Within DFT (PBEsol), Ga2PSb (space group P-4m2) (+0.5% (001) biaxial strain) is found to have an atomic volume of 24.2 Å3/atom. In4GaAs3Sb2 (space group Cm) (+1.6% (010) biaxial strain) was studied in PET-OMAD-S+D3(BJ) (machine-learned potential), where its atomic volume equals 28.9 Å3/atom. Within DFT (PBE), Mg3CdZn2O6 (space group P3m1) (+2% (0001) biaxial strain) is found to have an atomic volume of 13.2 Å3/atom. Within rev-vdW-DF2, SnGeBi4Se8 (space group C2/m) is found to have an atomic volume of 27.9 Å3/atom. Within DFT (PBEsol), manganese telluride (space group P63/mmc) (under 2 GPa pressure) is found to have an atomic volume of 20.5 Å3/atom. In experiments on MnTe (P63/mmc) at ambient pressure, the volume is 25.08 Å³/atom (diffraction). RuCo (space group P3m1) (-2% (0001) biaxial strain) was studied in r2SCAN meta-GGA (remark: doubtful), where its atomic volume equals 12.0 Å3/atom. Ti5CN4 (space group R-3m) (-2% biaxial strain in the (11-20) plane) was studied in PET-OMat-S (machine-learned potential), where its atomic volume equals 9.5 Å3/atom. Within DFT (PBE), Ba2ZrTiO6 (space group P4/mmm) (under 2.5 GPa pressure) is found to have an atomic volume of 14.0 Å3/atom. In3Ga4AlSe8 (space group P3m1) was studied in PBE+D3(BJ), where its atomic volume equals 26.2 Å3/atom. YLuO3 (space group P3m1) (uniaxially strained by +2.4% along [0001]) was studied in AM05, where its atomic volume equals 12.9 Å3/atom. Pb2TiSnO6 (space group Pmm2) was studied in DFT (PBEsol), where its atomic volume equals 13.2 Å3/atom. Within DFT (PBEsol), Cu2CoMnO4 (space group I-4m2) (-1% biaxial strain in the (001) plane) is found to have an atomic volume of 9.3 Å3/atom. Within DFT (PBEsol), NiInSn (space group Amm2) is found to have an atomic volume of 18.9 Å3/atom. InAlAsSb (space group Pmm2) (uniaxially strained by +3.6% along [001]) was studied in vdW-DF-cx, where its atomic volume equals 29.5 Å3/atom. Within DFT (PBE), B1 zinc sulfide is found to have an atomic volume of 16.6 Å3/atom. In experiments on ZnS (10-layer polytype, P63mc), the volume is 19.76 Å³/atom (diffraction). InGaNAs (space group R3m) was studied in DFT (PBEsol), where its atomic volume equals 15.7 Å3/atom. BiFe2SbO6 (space group Cm) (+2% (100) biaxial strain) was studied in SevenNet-0 (machine-learned potential), where its atomic volume equals 14.7 Å3/atom. Within DFT (PBEsol), SnZrO3 (space group Pm-3m) (started as Pm-3m) is found to have an atomic volume of 14.1 Å3/atom. Sn3GeO8 (space group P2) (uniaxially strained by -1% along [010]) was studied in MACE-MPA-0 (machine-learned potential), where its atomic volume equals 11.5 Å3/atom. Within SevenNet-0+D3(BJ) (machine-learned potential), brownmillerite Sr2In2O5 is found to have an atomic volume of 15.8 Å3/atom. As measured, it has a volume of 15.46 Å³/atom (diffraction). Hf3ZrN4 (space group Cmmm) (-0.75% (001) biaxial strain) was studied in DFT (PBEsol), where its atomic volume equals 11.3 Å3/atom. Within MACE-MPA-0 (machine-learned potential), In2GaAlO6 (space group R3) (+0.8% (0001) biaxial strain) is found to have an atomic volume of 11.3 Å3/atom. Within rVV10, germanium disulfide (space group Ibam) (-2.4% (001) biaxial strain) is found to have an atomic volume of 24.7 Å3/atom. In experiments on unstrained GeS2 (I-42d), the volume is 22.88 Å³/atom (diffraction). HfZrNi2Al2 (space group Amm2) (+2% (001) biaxial strain) was studied in PET-OMat-S (machine-learned potential), where its atomic volume equals 16.2 Å3/atom. cobalt pentlandite (Co9S8) (+2% (001) biaxial strain) was studied in r2SCAN meta-GGA, where its atomic volume equals 13.8 Å3/atom. When unstrained Co9S8 (Fm-3m) is measured, the volume is 14.39 Å³/atom (diffraction). Within PBE+D3(BJ), Cd7SSe6 (space group Imm2) is found to have an atomic volume of 28.3 Å3/atom. La2ScAlO6 (space group R-3) (uniaxially strained by +1% along [1-100]) was studied in PET-OMat-S (machine-learned potential), where its atomic volume equals 12.4 Å3/atom. CuPt-ordered In2PAs (space group R3m) (+1% biaxial strain in the (0001) plane) was studied in GFN1-xTB (tight binding), where its atomic volume equals 27.5 Å3/atom. CaPbAl4S8 (space group P422) was studied in PET-MAD-S 1.6 (machine-learned potential), where its atomic volume equals 22.7 Å3/atom. Within DFT (PBEsol), AlNbP2Cl2 (space group P2/m) is found to have an atomic volume of 18.2 Å3/atom. 1T-tin diselenide (space group P-3m1) was studied in PET-OMAD-S+D3(BJ) (machine-learned potential), where its atomic volume equals 23.3 Å3/atom. Measurements on SnSe2 (P-3m1) find a volume of 25.74 Å³/atom (diffraction). CdIn2HfO6 (space group P-6m2) was studied in SevenNet-l3i5 (machine-learned potential), where its atomic volume equals 14.3 Å3/atom.